In the lab, B2CaO4 (Pbcn) shows a volume of 10.98 Å³/atom (diffraction).
Task: estimate the PBE0 result for B2CaO4 (No. 60).
Answer: volume per atom 11.1 A^3/atom

Task: estimate the DFT-r2SCAN result for Ir3Bi2SeS (R3m).
Answer: volume per atom 20.4 A^3/atom

Q: What does DFT-r2SCAN give for Pd3Si2 (Cmcm)?
A: The volume per atom is 14.7 A^3/atom.

Task: estimate the DFT-r2SCAN result for K5AlO4 (Pca21).
Answer: volume per atom 18.3 A^3/atom

Task: estimate the DFT-r2SCAN result for BiLa7P6S2Y2 (No. 148).
Answer: volume per atom 27.1 A^3/atom

Q: What does DFT-r2SCAN give for Dy2Ni3OP3 (No. 129)?
A: The volume per atom is 14.2 A^3/atom.

Q: What does DFT-r2SCAN give for Cu3Mg2Zn (No. 194)?
A: The volume per atom is 14.4 A^3/atom.

Q: What does r²SCAN+rVV10 give for AtAu (No. 216)?
A: The volume per atom is 35.8 A^3/atom.

Q: What does r²SCAN+rVV10 give for K2TeS2 (Cmc21)?
A: The volume per atom is 28.7 A^3/atom.

Task: estimate the DFT-r2SCAN result for B8Cu4Ti5 (No. 71).
Answer: volume per atom 9.7 A^3/atom

Q: What does DFT-r2SCAN give for Mg4PdPt (No. 97)?
A: The volume per atom is 18.7 A^3/atom.

Task: estimate the DFT-r2SCAN result for GdN2Sc (No. 166).
Answer: volume per atom 13.3 A^3/atom

Task: estimate the DFT-r2SCAN result for Nb2Ni (No. 140).
Answer: volume per atom 15.6 A^3/atom

Q: What does vdW-DF3-opt2 give for ScInSnSe4 (R3m)?
A: The volume per atom is 25.4 A^3/atom.

Q: What does DFT-r2SCAN give for Co5PSi9 (No. 2)?
A: The volume per atom is 12.4 A^3/atom.

Q: What does DFT-r2SCAN give for HN4Sc5 (No. 87)?
A: The volume per atom is 11.5 A^3/atom.

Task: estimate the DFT-r2SCAN result for Gd2O9W2 (No. 14).
Answer: volume per atom 12.4 A^3/atom

Q: What does DFT-r2SCAN give for BiDy3O3 (No. 2)?
A: The volume per atom is 20.8 A^3/atom.

Task: estimate the DFT-r2SCAN result for CaMg2Rh (No. 62).
Answer: volume per atom 21.8 A^3/atom

Task: estimate the r²SCAN+rVV10 result for GePtTe (No. 29).
Answer: volume per atom 20.6 A^3/atom

Q: What does DFT-r2SCAN give for AgCs3 (No. 187)?
A: The volume per atom is 92.1 A^3/atom.

Q: What does DFT-r2SCAN give for antiperovskite BiMg3N?
A: The volume per atom is 17.0 A^3/atom.

Q: What does r²SCAN+U give for CrNdO6Te (No. 163)?
A: The volume per atom is 13.1 A^3/atom.

Q: What does DFT-r2SCAN give for B6NbTi2 (No. 191)?
A: The volume per atom is 8.8 A^3/atom.

Q: What does DFT-r2SCAN give for Bi2Rh3 (No. 166)?
A: The volume per atom is 19.5 A^3/atom.

Task: estimate the DFT-r2SCAN result for Hf24N23 (P31m).
Answer: volume per atom 11.8 A^3/atom

Q: What does r²SCAN+rVV10 give for LiDy4MgHfTaO12 (P-1)?
A: The volume per atom is 11.8 A^3/atom.

Task: estimate the DFT-r2SCAN result for MgSb2 (I4122).
Answer: volume per atom 31.3 A^3/atom

Task: estimate the DFT-r2SCAN result for MoN3Ta2 (No. 189).
Answer: volume per atom 10.6 A^3/atom

Task: estimate the DFT-r2SCAN result for B15CaH2Nd2 (No. 139).
Answer: volume per atom 10.0 A^3/atom

Task: estimate the r²SCAN+rVV10 result for BeGeN2 (No. 115).
Answer: volume per atom 9.2 A^3/atom

In the lab, VO(PO4) (Pnma) shows a volume of 11.87 Å³/atom (diffraction).
Task: estimate the DFT-r2SCAN result for ε-VO(PO4) (Cc).
Answer: volume per atom 11.7 A^3/atom